Computed values

cubic perovskite NdAlO₃ (#221) by r2SCAN (remark: 4f levels left out) -> calculated Eg^dir 3.81 eV
orthorhombic HfTiO₄ (#29) by HSE06 -> calculated Eg^dir 4.28 eV, calculated E_gap with SO coupling 4.21 eV [measured: HfTiO4 (orthorhombic, Pbcn): optical gap = 3.42 eV (film, annealed, indirect allowed transition, XPS Hf:Ti 0.38:0.62, optical absorption)]
PrFeOS2 (Pbcm) by HSE06 (remark: 4f levels left out) -> calculated Eg^dir 1.82 eV
orthorhombic TlNbO₂F₂ (#38) by HSE06 -> calculated Eg^dir 5.00 eV
GeF2 (P212121) by HSE06 -> calculated Eg^dir 5.56 eV
hexagonal KZnAs (#194) by HSE06 -> calculated Eg^dir 1.24 eV
Mg3BiN (Pm-3m) by r2SCAN -> calculated Eg^dir 1.37 eV
hexagonal AlN (#186) by HSE06 -> calculated Eg^dir 2.97 eV [measured: AlN (F-43m): smallest direct gap = 5.93 eV (film, spectroscopic ellipsometry)]
monoclinic Be₂InGa₃Sn₂As₈ (#3) by HSE06 -> calculated Eg^dir 1.21 eV
rhombohedral Ba₆Y₂CoTa₃O₁₈ (#148) by HSE06 -> calculated Eg^dir 4.68 eV, calculated E_gap with SO coupling 4.63 eV
Ni2GeO4 (Fd-3m) by HSE06 -> calculated Eg^dir 3.88 eV, calculated E_gap with SO coupling 3.87 eV
orthorhombic MgThSe₃ (#63) by HSE06 -> calculated Eg^dir 1.87 eV, calculated E_gap with SO coupling 1.43 eV
rhombohedral CaScAsSe (#160) by HSE06 -> calculated Eg^dir 2.05 eV
wurtzite BN by HSE06 -> calculated Eg^dir 9.96 eV [measured: BN (hexagonal (h-BN), P63/mmc): smallest direct gap = 6.45 eV (film, doped, 300 K, photocurrent excitation spectroscopy)]
Tl2PtSe2 (Pbam) by HSE06 -> calculated Eg^dir 1.23 eV
orthorhombic CuAsTe₂ (#62) by HSE06 -> calculated Eg^dir 0.84 eV